Calculated properties

RePt9 (P-6m2) / DFT (LDA) / average volume per atom 14.7 Å^3/atom
Cd4HgS5 (Imm2) / PET-OMat-S (machine-learned potential) / average volume per atom 26.3 Å^3/atom
Hf3TaTi2N6 (C2/m), biaxially strained by -3% in the (001) plane / DFT (r2SCAN) / average volume per atom 10.4 Å^3/atom
SiGe (Pmm2), biaxially strained by +3% in the (001) plane / Tersoff (force field) / lowest zone-centre optic mode frequency (negative when imaginary) 88.87 cm^-1
α-HgI2 / PBEsol+D3(BJ) / electron effective mass m* 0.15 mₑ [measured: HgI2 (phase not stated): electron mass 0.39 m_e (along c, polaron mass, at 5 K or lower, cyclotron resonance)]
TaNbP2 (Imm2) / PET-MAD-S 1.6 (machine-learned potential) / average volume per atom 15.8 Å^3/atom
SrCaF4 (P4/mmm) / hybrid DFT (HSE06) / calculated minimum vertical band gap 9.146 eV
trigonal Se (P3221) / revPBE+D3 / calculated VBM–CBM gap 0.53 eV [measured: band gap 1.8 eV (hexagonal selenium, quoted experimental value)]
V2GeO2, 2D sheet / DFT (PBEsol) / a-axis length 2.979 angstrom / average nearest-neighbor distance 1.914 angstrom / geometric thickness (center to center of the outermost atoms) 6.038 angstrom
TaWN2 (Imm2), +1.5% biaxial (001) strain at constant perpendicular cell length / PET-MAD-S 1.6 (machine-learned potential) / E(ε) − E(0) 10.21 meV per atom / average in-plane stress (tensile positive) 9.985 GPa
BaCaAu2Si2 (Pmm2) / DFT (PBEsol) / a-axis length 4.237 angstrom / cell parameter along the b axis 4.614 angstrom / c lattice constant 7.439 angstrom / crystallographic density D_x 7.164 g/cm^3 / average nearest-neighbor distance 2.728 angstrom / minimum first-shell distance around Ca 3.311 angstrom
Co2Pd (P-3m1) / DFT (r2SCAN) / average DOS within approximately ±0.2 eV of the Fermi level 0.792 states/eV per atom / average electron speed at the Fermi level 3.918 10⁵ m/s / spin polarization around the Fermi energy -64.70 % / largest on-site spin moment 2.038 μB